[DFT (PBEsol)] AlAg (P63/mmc) (remark: doubtful): electrical resistivity at 300 K = 10 μΩ·cm
[r2SCAN meta-GGA] B2 CdCa (Pm-3m): electrical resistivity at 300 K = 11 μΩ·cm
[DFT (PBEsol)] tetragonal YC2 (I4/mmm), -2% uniaxial strain along [001] (remark: doubtful): electrical resistivity at 300 K = 13 μΩ·cm; vs measured: unstrained YC2 (I4/mmm): resistivity 30 μΩ cm
[DFT (PBEsol)] hcp Hf (P63/mmc), +2% biaxial strain in the (0001) plane: electrical resistivity at 300 K = 31 μΩ·cm; vs measured: unstrained Hf (hcp, P63/mmc): resistivity 35.1 μΩ cm (293 K)
[r2SCAN meta-GGA] hexagonal close-packed titanium, -1.6% biaxial strain in the (0001) plane: electrical resistivity at 300 K = 43 μΩ·cm; vs measured: unstrained Ti (α, hcp, P63/mmc): resistivity 42 μΩ cm (293 K)
[DFT (PBEsol)] titanium diboride (TiB2) (P6/mmm), on the lattice of ZrB2: electrical resistivity at 300 K = 12 μΩ·cm; vs measured: unstrained TiB2 (P6/mmm): resistivity 7 μΩ cm
[r2SCAN meta-GGA] tetragonal diplatinum silicide: electrical resistivity at 300 K = 4 μΩ·cm; vs measured: Pt2Si (I4/mmm): resistivity 35.2 μΩ cm (film, 295 K, four-point probe)
[DFT (PBEsol)] 1T-LiTiS2 (P-3m1), +1.6% biaxial strain in the (11-20) plane: electrical resistivity at 300 K = 86 μΩ·cm
[DFT (PBEsol)] YB6 (Pm-3m), at 2.5 GPa (remark: doubtful): electrical resistivity at 300 K = 69 μΩ·cm; vs measured: YB6 (Pm-3m) at ambient pressure: resistivity 40 μΩ cm (293 K)
[r2SCAN meta-GGA] PdCd (P-6m2): electrical resistivity at 300 K = 6 μΩ·cm
[DFT (PBEsol)] fcc aluminium, +2% uniaxial strain along [001], other dimensions held: electrical resistivity at 300 K = 3 μΩ·cm; vs measured: unstrained Al (Fm-3m): resistivity 2.8 μΩ cm (bulk)
[DFT (PBEsol)] fluorite-type Ga2Au, +3% uniaxial strain along [001], other dimensions held: electrical resistivity at 300 K = 10 μΩ·cm; vs measured: unstrained Ga2Au (Fm-3m): resistivity 12.9 μΩ cm (293 K, quoted from Jan and Pearson)